Calculated properties

crystal, space group, case, theory, remark, result, measured
CaAl2Ge2, "P-3m1, No. 164", -, r²SCAN, -, K0 64 GPa, -
Ba4CaCuSi8B4O28, "Fmm2, No. 42", -, PBE0, -, calculated VBM–CBM gap 5.2 eV, -
NdZrSb, I4/mmm, -, GGA-PBEsol, -, formation energy -0.9 eV atom⁻¹, -
Ir3Zn8, "C2/m, No. 12", -, r²SCAN, -, net magnetization 0.0 Bohr magnetons per atom, -
Zr4NbNi4P4, I4/m, -, r²SCAN, -, area fraction of {001} facets in the Wulff shape 3.8 %, -
fluorite-type RaF2, -, -, "derived from r²SCAN, and from the RPA on the lowest face (on RPBE's orbitals, with r²SCAN's relaxation)", -, Griffith fracture toughness (RPA) 0.204 MPa √m, -
Ti2V2C3, "C2/m, No. 12", (31-1) slab, "PET-MAD, on structures that it relaxed and DFT didn't", "on (31−1), with the saddle 1.41 eV below the gas", "CO dissociation barrier starting from the gas-phase molecule, with energies and relaxed structures from a machine-learned interatomic potential 0.00 eV", -
brunogeierite (Fe2GeO4), -, -, r²SCAN+U, -, ρ 5.50 g/cm^3; decomposition energy (negative if stable) -43 meV/atom, "density 5.51 g/cm³ (spinel, calculated from cell)"
defect chalcopyrite HgAl2Te4, -, -, HSE, -, calculated lowest direct bandgap 1.96 eV; calculated Eg (with SOC) 1.67 eV, -
Ag16Ga8B8SeS31, "P1, No. 1", (101) slab, r²SCAN, -, E_surf 0.4 J/m2, -
Cs12KAu4, Im-3, -, r²SCAN, -, calculated VBM–CBM gap 0.0 eV, -
InNbO4, P2/c, neutral Nb vacancy, r²SCAN, -, ΔM_tot per vacancy 1 μB, -
Er2AsBr2, "P-3m1, No. 164", -, r²SCAN+rVV10, -, formation energy -1.9 eV atom⁻¹, -
In2GeSe, I41/amd, neutral Se vacancy, r²SCAN+rVV10, -, ΔM_tot per vacancy 0.00 μB, -
Mn3GaVSe8, "R3m, No. 160", -, r²SCAN, -, net magnetization 0.00 T; absolute value of the spin polarization at EF 0.00 %, -
TaW3, "Fm-3m, No. 225", (331) slab, r²SCAN, -, E_surf 3.7 J/m2, -
LaGa, "C2/m, No. 12", (100) slab, r²SCAN+rVV10, -, E_surf 0.7 J/m2, -
Mn4Co11Ge5, "R-3m, No. 166", -, r²SCAN, -, net magnetization 1.3 Bohr magnetons per atom, -
MgAu2, "Cmcm, No. 63", -, r²SCAN, -, ρ 13.31 g/cm^3; decomposition energy (negative if stable) 4 meV/atom; cohesive energy per atom 3.33 eV atom⁻¹; DOS at EF 0.25 per eV per atom, -
SrAlSiN3, "Pmc21, No. 26", -, r²SCAN, -, K0 171 GPa, -
In(TeO3)F, "P21/c, No. 14", -, HSE06+D3, -, V/N 15 Å3/atom, "volume 14.35 Å³/atom (293 K, diffraction)"
Ba3ZnON2, P4/mmm, -, HSE, -, calculated lowest direct bandgap 1.25 eV, -
Mg3FeO4, "C2/m, No. 12", (51-1) slab, r²SCAN+U, -, H2O adsorption energy at a metal or metalloid cation site -0.64 eV; NH3 adsorption energy at a metal or metalloid cation site -0.63 eV; ΔΔE_ads(H2O − NH3) at a metal/metalloid ion site -0.01 eV, -
Pt6ZnIn, "P4/mmm, No. 123", -, r²SCAN, -, net magnetization 0.0 Bohr magnetons per atom, -
Gd2In, "P63/mmc, No. 194", -, r²SCAN, the magnetic order is undecided, maximum local moment m_max 7.53 μB; net magnetization 2.06 T; absolute value of the spin polarization at EF 39 %; energy of the lowest non-ferromagnetic order relative to the ferromagnetic state 5 meV per magnetic atom, -
Mg2CdS3, "Fdd2, No. 43", -, r²SCAN, -, shear modulus 20 GPa; Young's modulus (Y) 53 GPa, -
Cu7Ge3, "C2/m, No. 12", (11-2) slab, r²SCAN, -, workfunction 4.7 eV, -
Sc4V23HgGe24, "C2, No. 5", (010) slab, r²SCAN, -, E_surf 1.5 J/m2, -
Ca2Fe7O11, C2/m, -, r²SCAN+U+rVV10, -, formation energy -2.0 eV atom⁻¹, -
Pm2SeO6, "P21/c, No. 14", -, r²SCAN, 4f levels left out, calculated VBM–CBM gap 3.5 eV, -
Ni4FeS4, P4mm, -, r²SCAN, -, V/N 15 Å3/atom, -
RhPd7, "R-3m, No. 166", -, r²SCAN, -, net magnetization 0.5 Bohr magnetons per atom, -